Calculated properties

Calculations on Zr5Mo (space group C2/m) with HSE06 yield a volume of 22 Å³/atom.

Calculations on MoFeCoPb (space group F-43m) with PET-OMat-S (machine-learned potential) yield a volume of 15 Å³/atom.

Experiment gives FeN (F-43m) a volume of 9.99 Å³/atom (diffraction). With PET-OMat-S (machine-learned potential), we obtain for FeN (space group I4/mmm) a volume of 8 Å³/atom.

With PBEsol, we obtain for MgAg2SiSe4 (space group I-42m) (+1.5% uniaxial strain along [001]) a volume of 25 Å³/atom.

With PBEsol, we obtain for Na3H2F (space group P-3m1) a volume of 13 Å³/atom.

Calculations on MgCdHg2S4 (space group Pm) with r²SCAN+D3(BJ)-ATM yield a volume of 25 Å³/atom.

With PBEsol, we obtain for cubic B4AsN3 (space group P-43m) a volume of 8 Å³/atom.

In experiments on YNiSb (F-43m), the volume is 20.96 Å³/atom (diffraction). With mBEEF, we obtain for hexagonal YNiSb (space group P6_3/mmc) a volume of 21 Å³/atom.

Calculations on monoclinic CsC2O2 (space group C2/m) (uniaxial [010] strain of +2.4%) with MS1 (remark: doubtful: it relaxed to a cell whose proportions differ from the given one's by over 8%) yield a volume of 20 Å³/atom.

Calculations on monoclinic Hg2Pd3 (space group C2/m) with PBEsol yield a volume of 16 Å³/atom.

With PBEsol0+SOC, we obtain for rhombohedral Al2Ga3P4Sb (space group R3m) a volume of 22 Å³/atom.

Calculations on hexagonal VAs2 (space group P6_422) with PET-OMat-S (machine-learned potential) yield a volume of 16 Å³/atom.